- Ti₆GaC in R-3: rev-vdW-DF2 calculated bandgap 0.00 eV
- BaCaLaNbO₆ in Cm: DD-RSH-CAM calculated bandgap 6.15 eV
- Al₂BP₂As in I-4m2, uniaxial strain ∥ [100]: +1%: TASK calculated bandgap 1.31 eV
- Ti2Pt2SiGe in P-4m2: HSE calculated bandgap 1.66 eV
- HfTi₂SiO₈ in Imm2: optB88-vdW calculated bandgap 1.74 eV
- LaIrSi in P4/nmm: MN12-SX calculated bandgap 0.25 eV; vs experiment: LaIrSi (P213): band gap 0 eV (a metal, no gap)
- Tl₃H₂F in I4/mmm, lattice fixed to that of K₃H₂F: HSE calculated bandgap 0.00 eV
- ZrMoSe₃Te in P3m1, (0001)-plane biaxial strain: +1%: GW (G0W0@PBE) calculated bandgap 0.00 eV
- InAl₄SbAs₄ in Imm2: HSE calculated bandgap 1.65 eV
- AgCdI₃ in C2/m: vdW-DF2 calculated bandgap 1.21 eV
- CaPdF₆ in Fm-3m: evGW0@PBEsol calculated bandgap 6.77 eV
- RbHS in Cmcm, (001)-plane biaxial strain: +1%: HSE calculated bandgap 4.19 eV
- MgYPdRh in F-43m: WC calculated bandgap 0.00 eV
- TiRuAl5 in P4/mmm: HSE calculated bandgap 0.00 eV
- Na₂PbCl₄ in Cmmm: r²SCAN calculated bandgap 4.10 eV
- BaS₂ in Immm: WC calculated bandgap 0.92 eV; vs experiment: BaS2 (C2/c): band gap 2.72 eV (nanostructure, diffuse reflectance)